{"compound": "Co2SnU", "space_group": "No. 225", "method": "r2SCAN", "K0 [GPa]": 134}
{"compound": "CrFeBe4", "space_group": "F-43m", "system": "no spin", "method": "r2SCAN", "K0 [GPa]": 194}
{"compound": "Ba2BeBiN", "space_group": "P21/m", "system": "no spin", "method": "r²SCAN+rVV10", "K0 [GPa]": 24}
{"compound": "WC-type BRu", "experiment": "bulk modulus = 261 GPa (powder)", "method": "r2SCAN", "K0 [GPa]": 326}